DFT results

Compound & Symmetry & System & Functional & Remark & Highest zone-center phonon frequency [cm-1] & experiment \\
\hline
Zn4S3Te & P3m1 & - & Stillinger-Weber (force field) & without LO-TO splitting & 449 & - \\
hexagonal cobalt(II) selenide (CoSe) & P6$_{3}$/mmc & at 1.5 GPa & PET-OMat-S (machine-learned potential) & without LO-TO splitting & 230 & - \\
zinc-blende BP & F-43m & - & GGA-PBEsol & without LO-TO splitting & 811 & highest zone-centre phonon = 794 cm⁻¹ (zinc blende, 300 K, Raman scattering) \\
W2C & Pbcn & - & r²SCAN & without LO-TO splitting & 736 & - \\
SnSi5 & P3m1 & - & LDA & without LO-TO splitting & 488 & - \\
cadmoselite (cadmium selenide) & - & +0.8% biaxial strain in the (0001) plane & GGA-PBEsol & without LO-TO splitting & 183 & - \\
cubic K$_{2}$NbS$_{6}$Ta & Fm$\bar{3}$m & - & SevenNet-0 (machine-learned potential) & without LO-TO splitting & 419 & - \\
trigonal S$_{3}$SeW$_{2}$ & P3m1 & +1% biaxial strain in the (0001) plane & PBE+D3(BJ) & without LO-TO splitting & 425 & - \\
CoNiSi4 & P4/mmm & at 6 GPa & GFN1-xTB (tight binding) & without LO-TO splitting & 391 & - \\
WSSe & - & sheet & revPBE & without LO-TO splitting & 404 & - \\
rhombohedral CdHgSSe & R3m & +2.4% uniaxial strain along [0001], other dimensions held & GGA-PBEsol & without LO-TO splitting & 244 & - \\
rhombohedral O$_{6}$SiSnZn$_{2}$ & R3 & - & rigid-ion Morse (force field) & without LO-TO splitting & 835 & - \\
L12 Ag$_{3}$Au & - & on the lattice of MgAg3 & GGA-PBE & without LO-TO splitting & 148 & - \\
NiAs-type titanium monoselenide & - & - & LDA & without LO-TO splitting & 282 & - \\
antifluorite magnesium stannide & Fm$\bar{3}$m & - & r²SCAN & without LO-TO splitting & 224 & highest zone-centre phonon = 221 cm⁻¹ (antifluorite, ceramic, 300 K, Raman spectroscopy) \\
cubic titanium orthosilicate (TiSiO$_{4}$) & F$\bar{4}$3m & - & rigid-ion Morse (force field) & without LO-TO splitting & 1057 & - \\